Computed values

compound & symmetry & system & method & formation energy [eV/atom] & measured \\
\hline
rhombohedral RuNiAl4 & No. 166 & - & DFT (PBEsol) & -0.34 & - \\
cubic KTaO3 & - & started as R3c & MACE-MPA-0 (machine-learned potential) & -2.82 & formation enthalpy -1408 kJ/mol (perovskite, powder, calorimetry) \\
monoclinic Pb2ZrSnO6 & No. 8 & - & SevenNet-0 (machine-learned potential) & -1.95 & - \\
Pb6SSe2Te3 & C2/m & - & PET-OMat-S (machine-learned potential) & -0.48 & - \\